DFT results

1. HgTe (F-43m): rev-vdW-DF2 formation energy -0.1 eV per atom [measured: formation enthalpy = -7.6 kcal/mol (298 K)]
2. LiFePO4 (lithium iron phosphate) (Pnma): r2SCAN+rVV10 formation energy -2.3 eV per atom [measured: formation enthalpy = -1616 kJ/mol (high-temperature drop calorimetry)]
3. MnBr2 (P-3m1): r2SCAN+rVV10 formation energy -1.2 eV per atom [measured: formation enthalpy = -384.9 kJ/mol, or -1.33 eV/atom (hexagonal, 298 K)]
4. CsCl-type HoRh: PET-OMat (a learned potential that was trained on PBE), at its own relaxed structure and not DFT's formation energy -0.9 eV per atom [measured: formation enthalpy = -174 kJ/mol (298 K, high temperature calorimetry)]
5. monoclinic cerium phosphate: PBE formation energy -2.9 eV per atom [measured: formation enthalpy = -1964 kJ/mol, or -3.392 eV/atom (powder, 298 K, oxide melt solution calorimetry)]
6. Ag2Mo2O7 (silver dimolybdate) (P-1): r2SCAN+D4 formation energy -1.6 eV per atom
7. alpha-dysprosium(III) sulfide: PBEsol formation energy -2.2 eV per atom
8. Sc3CrO6 (R-3): BEEF-vdW formation energy -3.2 eV per atom
9. Na2CdGe2S6 (Cc): PBE formation energy -0.7 eV per atom
10. 9R-BaRuO3 (R-3m): rVV10 formation energy -2.0 eV per atom
11. Be2C (Fm-3m): revTPSS formation energy -0.3 eV per atom [measured: formation enthalpy = -117.2 kJ/mol (298 K)]
12. defect chalcopyrite cadmium thiogallate: r2SCAN formation energy -0.8 eV per atom
13. Cs2Ag2TiS4 (P42/mcm): PBE formation energy -1.0 eV per atom
14. chalcopyrite zinc silicon arsenide (I-42d): r2SCAN+rVV10 formation energy -0.3 eV per atom [measured: formation enthalpy = -92.9 kJ/mol]
15. RuB2-type osmium diboride: optB88-vdW formation energy -0.2 eV per atom
16. Na2O (Fm-3m): PET-OMATPES (a learned potential that was trained on r2SCAN), at its own relaxed structure and not DFT's formation energy -1.4 eV per atom [measured: formation enthalpy = -414.22 kJ/mol (298.15 K)]
17. α-strontium metasilicate: HSE06 formation energy -3.1 eV per atom [measured: formation enthalpy = -390.09 kcal/mol (298 K)]
18. witherite (barium carbonate): MACE-MPA-0 (a learned potential that was trained on PBE), at its own relaxed structure and not DFT's formation energy -2.2 eV per atom [measured: formation enthalpy = -1217.5 kJ/mol (orthorhombic, 298 K)]
19. Na3MoO4Cl (P4/nmm): PBE+U formation energy -2.1 eV per atom
20. CrOCl (Pmmn): r2SCAN+rVV10 formation energy -2.1 eV per atom [measured: formation enthalpy = -139 kcal/mol, or -2.01 eV/atom]
21. corundum-type Mg4Ta2O9 (P-3c1): vdW-DF-cx formation energy -3.0 eV per atom
22. Pb3Bi2S6 (Cmcm): LAK (remark: it relaxed far from the starting structure) formation energy -0.6 eV per atom
23. rock-salt strontium sulfide: PBE+D3 formation energy -2.3 eV per atom [measured: formation enthalpy = -110 kcal/mol (298 K)]
24. HfB2O5 (P21/c): r2SCAN0 formation energy -3.1 eV per atom